At the WC level, rhombohedral RaSrSTe (space group R3m) shows a calculated lowest direct band-gap energy E_dir of 2.092 eV.
According to HSE06, Mn2Fe2PdPt (space group P2/m) (remark: not the ground state; without LO-TO splitting) has a maximum zone-center phonon frequency (no LO-TO splitting) of 263 cm⁻¹.
According to HSE12s, orthorhombic AgAl7 (space group Pmmm) has an electronic density of states near the Fermi level (within about 0.2 eV) of 0.341 states/eV per atom.
According to PBEsol, tetragonal Zr2PdIn (space group P4/mmm) has a bulk elastic modulus of 120 GPa.
According to PET-MAD-S 1.6 (machine-learned potential), tetragonal CaMgS2 (space group P4/mmm) has an enthalpy of formation of -2.02 eV/atom.
At the PBEsol level, In6NP5 (space group P3m1) shows a bulk elastic modulus of 71 GPa.
At the r2SCAN level, CaTi2O5 (space group Pmmn) (remark: without LO-TO splitting) shows a maximum zone-center phonon frequency (no LO-TO splitting) of 883 cm⁻¹.
According to r2SCAN0, orthorhombic YScO3 (yttrium orthoscandate) (space group Imma) (at 15 GPa) has a calculated lowest direct band-gap energy E_dir of 6.689 eV.
At the r2SCAN level, tetragonal RbCdAs (space group P4/nmm) shows a hole eff. mass (directional harmonic avg.) of 0.459 m0.
At the r2SCAN level, tetragonal WO3 (tungstia) (space group P-421m) (-0.75% biaxial strain in the (100) plane) (remark: without LO-TO splitting) shows a maximum zone-center phonon frequency (no LO-TO splitting) of 1047 cm⁻¹.
At the HSE06 level, Ta2Sn (space group P63/mmc) (on the lattice of Ta2Al) shows a lowest Γ-point phonon frequency excluding acoustic modes (imaginary reported as negative) of -85.05 cm⁻¹.
At the LDA level, hexagonal CaO (burnt lime) (space group P63/mmc) shows a volume of 13.1 Å³/atom. In the lab, CaO (Fm-3m) shows a volume of 13.92 Å³/atom (300 K, diffraction).
According to r2SCAN, NiAsTe (space group Pmn21) has a crystallographic density D_x of 7.440 g/cm3, an avg. NN distance r_NN of 2.463 angstrom, a lattice parameter a of 3.812 angstrom, a length of lattice vector b of 5.035 angstrom, a c of 6.076 angstrom and an average distance from the Te site to its 4 nearest neighbors of 2.612 angstrom.
According to LDA, rhombohedral Mg4SnSe2Te3 (space group R3m) (+1% biaxial strain in the (0001) plane) has a calculated electronic band gap of 0.00 eV.
At the GAM level, tetragonal Rb2ZrCl4Br2 (space group I4/mmm) shows an enthalpy of formation of -1.79 eV/atom.
According to LAK, monoclinic Al2Si2S5O (space group Cm) has a volume of 17.8 Å³/atom.
At the LDA level, tetragonal Sn3Ge2C (space group I-4m2) (-1% uniaxial strain along [001]) shows a volume of 23.4 Å³/atom.
According to PBEsol, tetragonal ZrTiGe2O8 (space group I-4) has a static ε_r of 26.1.
According to r2SCAN, orthorhombic HfO2 (hafnium(IV) oxide) (space group Pmn21) has a lattice parameter a of 3.423 angstrom, a length of lattice vector b of 5.161 angstrom, a c of 3.785 angstrom, a crystallographic density D_x of 10.45 g/cm3, an avg. NN distance r_NN of 2.073 angstrom and a min. O–1NN distance of 2.065 angstrom. Measurements on HfO2 (phase not stated) find a density of 10.2 g/cm³.
According to PBEsol, Y2SbSe (space group P4/mmm) has a lowest Γ-point phonon frequency excluding acoustic modes (imaginary reported as negative) of 65.69 cm⁻¹.
According to r2SCAN, tetragonal YLuNbAsO8 (space group I-4m2) has an effective mass of electrons of 0.66 m0.
According to PET-OMat-S (machine-learned potential), monoclinic SrCa5O6 (space group C2/m) (remark: without LO-TO splitting) has a maximum zone-center phonon frequency (no LO-TO splitting) of 453 cm⁻¹.
According to r2SCAN+SOC, tetragonal Ag2ZnPbS4 (space group I-4) has a volume of 23.7 Å³/atom.
According to LDA, tetragonal Sc3Pd2Ru (space group P4/mmm) (remark: doubtful: it includes the strain energy of another functional's geometry) has an enthalpy of formation of -0.83 eV/atom.
At the HSE06 level, rhombohedral NaAgN2O6 (space group R-3) shows a volume of 13.2 Å³/atom.
At the HSEsol level, tetragonal VTaRh6 (space group P4/mmm) shows an electronic density of states near the Fermi level (within about 0.2 eV) of 0.334 states/eV per atom.
At the HSE12s level, rhombohedral VGaF6 (space group R-3) (+1.5% biaxial strain in the (0001) plane) shows a lowest Γ-point phonon frequency excluding acoustic modes (imaginary reported as negative) of 77.41 cm⁻¹.
At the rSCAN level, orthorhombic CuAgGa4As2Te4 (space group C222) shows a calculated electronic band gap of 0.19 eV.
At the EAM (force field) level, tetragonal WTa2Pt (space group P4/mmm) (on the lattice of WMo2Pt) shows a C11 of 126.7 GPa, a C12 of 161.5 GPa, a C13 of 167.5 GPa, a C33 of 91.54 GPa and a C44 of 72.17 GPa.
At the mTASK level, Zr2NbN3 (space group P-3m1) shows an electronic density of states near the Fermi level (within about 0.2 eV) of 0.320 states/eV per atom.
At the PBEsol level, Ba3Mg2Cu2P4 (space group P-3m1) (on the lattice of Ba3Mg2Cu2As4) shows a calculated electronic band gap of 0.27 eV.
At the HSE06 level, monoclinic Cd5ZnSe3STe2 (space group Cm) shows an enthalpy of formation of -0.71 eV/atom.